formula; space group; case; method; calculated energy band gap [eV]; expt.
bromellite (BeO); -; pressure: 12 GPa; GW (G0W0@PBE); 10.99; BeO (wurtzite, P63mc) at ambient pressure: band gap 10.6 eV
Mo2AsB; P-6m2; in the Mo2AsP lattice; r2SCAN; 0.00; -
zinc-blende ZnSe; F-43m; -; PBE+D3(BJ); 1.28; band gap 2.82 eV (zincblende, 0 K)
tungsten molybdenum germanide (WMoGe); R3m; -; PW91; 0.00; -
Sr2ZnN2; I4/mmm; +2.25% biaxial strain in the (001) plane, other dimensions held; RPBE; 0.91; -
Li2CN2; I4/mmm; -; PBEsol; 3.66; -
tetragonal rutile SnO2; -; pressure: 1.5 GPa; GLLB-SC; 3.09; SnO2 (P42/mnm) at ambient pressure: band gap 3.6 eV (bulk)
RbO3Cl; R3m; -; PBEsol; 5.13; -
GaB2N2P; P3m1; on the lattice of AlB2N2P; PBE; 0.66; -
cubic BP; -; -; PBEsol; 1.12; band gap 2.0 eV (298 K)
hexagonal ZnTe; P63mc; biaxial ε_∥ = -1.2%, (0001) plane; HSE06@PBE; 2.26; ZnTe (P63mc): band gap 2.3 eV (nanostructure, micro-photoluminescence of single nanowires at room temperature)
δ-Al3Ni2; -; pressure: 6 GPa; r2SCAN; 0.00; -
cubic SrF2; Fm-3m; -; HSE06@PBE; 9.13; -
PdMg intermetallic; Pm-3m; in the PdIn lattice; PBEsol; 0.00; -
lithium cadmium phosphide (LiCd2P2); I4/mmm; -; rev-vdW-DF2; 0.00; -
VCr intermetallic; Pm-3m; -; SCAN; 0.00; -